Within PBEsol, AgAlSnTe3S [P1] is found to have an ω_max(Γ) of the simulation cell of 400.8 cm⁻¹, an AgAlSnTe4–AgAlSnS4 mixing energy (I-4 endmembers as reference) of 11.97 meV/atom and a directional harmonic mean hole mass ⟨1/m_h*⟩⁻¹ of 0.257 m_e.
Within r2SCAN+rVV10, GeBi2Te4 [R-3m] (-1% strain applied along the [0001] axis) is found to have an average volume per atom of 32 Å3/atom. As measured, unstrained GeBi2Te4 (R-3m) has a volume of 29.61 Å³/atom (diffraction).
SiGe3C6 [Cm] was studied in PBEsol (remark: doubtful: the gap is so narrow that the bands may be inverted), where its electron effective mass equals 0.50 m_e.
MnFeInGa [Pmmm] was studied in MS-PBEl (remark: doubtful: it includes the strain energy of another functional's geometry), where its MnFeGa2–MnFeIn2 mixing energy (P4/mmm endmembers as reference) equals 57.40 meV/atom.
Within PBEsol, Co3Pt6Ni2Pd [P-1] is found to have a Poisson's ratio (Voigt–Reuss–Hill average) of 0.307, a polycrystalline P-wave velocity of 4.966 km s⁻¹, a v_t (polycrystal) of 2.619 km s⁻¹ and a Debye temperature (elastic) of 367.3 K.
Within LAK, GeSiC2 [R3m] (on the lattice of TiSiC2) is found to have a calculated band gap of 2.1 eV.
AgHg2ScSe3S [Cm] (with the lattice vectors of AgHg2GaSe3S) was studied in GW (G0W0 from r2SCAN), where its calculated min. direct gap equals 1.769 eV.
Within PBEsol, TiFeNiSi2 [I-4m2] (remark: without LO-TO splitting) is found to have a top zone-centre optical mode of 556 cm⁻¹.
CoCuPd8 [Cmmm] was studied in GAM, where its average volume per atom equals 15 Å3/atom.
In2GaAlN4 [I-4] was studied in SCAN, where its calculated band gap equals 1.3 eV.
CaAl3Zn [I4mm] (with the lattice vectors of CaMg3Zn) was studied in HSE06, where its calculated band gap equals 0.0 eV.
MgHfZn [I4mm] was studied in r2SCAN, where its a-axis lattice constant equals 3.067 angstrom, its c-axis lattice parameter equals 12.03 angstrom, its ρ equals 7.870 g cm⁻³ and its average nearest-neighbor distance equals 2.838 angstrom.